Computed values

CdZn4Se5 [I-4m2], on the lattice of PbZn4Se5; HSE06; theoretical smallest direct gap: 1.782 eV; vs experiment: Cd0.2Zn0.8Se (alloy, zincblende, F-43m): band gap 2.37 eV (film, 300 K, spectroscopic ellipsometry)
Al2InAs3 [Cmc21], +1.5% uniaxial strain along [001], other dimensions held; HSE06; theoretical smallest direct gap: 1.823 eV; energy relative to the unstrained cell: 2.441 meV/atom; uniaxial stress, positive in tension: 2.100 GPa